Computed values

[r²SCAN] norbergite (Mg3SiO4F2): density = 3.21 g/cm³, energy above competing phases = -5 meV/atom, cohesive energy = 5.61 eV/atom [experiment: density 3.15 g/cm³ (norbergite)]
[GGA-PBE] tetragonal Zr2Nb5Ga (space group No. 123): volume = 18.9 Å³/atom
[r2SCAN+rVV10] triclinic dysprosium metaborate (space group No. 1): shear modulus = 35.4 GPa, Young's modulus = 89.4 GPa
[r2SCAN, on the structure from r2SCAN+rVV10] triclinic Pt3BrCl5 (space group No. 1): electronic permittivity in r2SCAN = 5.49
[r2SCAN+rVV10] rhombohedral Cs4MgBi2 (space group No. 166): volume = 57.6 Å³/atom
[r2SCAN+rVV10] monoclinic Tl2MnCr2O6 (space group No. 15): bulk modulus = 39 GPa
[GGA-PBEsol] cubic LiScMgPt (space group No. 216): logarithmic mean energy of the phonons that couple = 15.4 meV, London penetration depth without defects = 66 nm, coherence length without defects = 463 nm, product of λ and the phonons' mean square energy = 245 meV²
[r2SCAN, fully quasi-harmonic] rhombohedral LiNb4S8 (space group No. 160): mean linear thermal expansion at 300 K in the full quasi-harmonic approximation by r2SCAN = 17.6 10⁻⁶/K
[GGA-PBE] tetragonal V5Ga3 (space group No. 140): formation energy = -0.20 eV/atom
[r2SCAN0] Fr2KLaCl6 (space group R-3): magnetic moment = 0.00 μB/atom
[DD-r2SCANH] monoclinic Si3ON3H (space group No. 4): calculated band gap = 8.66 eV
[a learned potential, on a structure that the potential relaxed and DFT didn't] trigonal Ho24Ni15Be5 (space group No. 143): volume by a learned potential, on a structure that it relaxed and DFT didn't = 20.41 Å³ per atom, formation energy by a learned potential, on a structure that it relaxed and DFT didn't = -0.284 eV per atom, energy above rivals by a learned potential, on a structure that it relaxed and DFT didn't = 55 meV per atom
[r²SCAN] orthorhombic Y2Pt3Si (space group No. 64): formation energy = -1.25 eV/atom
[r2SCAN+rVV10] LaBi2 (space group Pnnm): formation energy = -0.89 eV/atom
[r²SCAN] monoclinic Sr2ThTiO6 (space group No. 14): volume = 14.4 Å³/atom
[G₀W₀@r2SCAN] orthorhombic La3NS3 (space group No. 62), start: r²SCAN: least direct gap by G0W0 from r2SCAN = 2.40 eV, excess of the least direct gap over the band gap by G0W0 from r2SCAN = 0.04 eV
[r2SCAN+rVV10] monoclinic Tl2Hg3Se4 (space group No. 13): density = 8.56 g/cm³, cohesive energy = 2.28 eV/atom
[GGA-PBE] ZrNi3B2 (space group P-62m): volume = 10.8 Å³/atom
[r²SCAN] cubic RbNiFeF6 (space group No. 216): formation energy = -2.60 eV/atom
[r²SCAN] orthorhombic CaO6 (space group No. 70): magnetic moment = 0.00 μB/atom
[GGA-PBE] hexagonal GdV2B6 (space group No. 191): largest atomic moment = 6.87 μB, magnetisation = 0.00 T, size of the spin polarisation at Fermi level = 0.0 %, lead of parallel spins over the best other order = -1 meV per magnetic atom
[r2SCAN+U] rhombohedral AgVF6 (space group No. 148): volume = 13.9 Å³/atom
[r²SCAN] paraelectric hexagonal yttrium manganate: volume = 12.4 Å³/atom [experiment: YMnO3 (P63cm): volume 12.37 Å³/atom (180 K, diffraction)]
[r2SCANh] LiLuMo2O8 (space group P2): magnetic moment = 0.00 μB/atom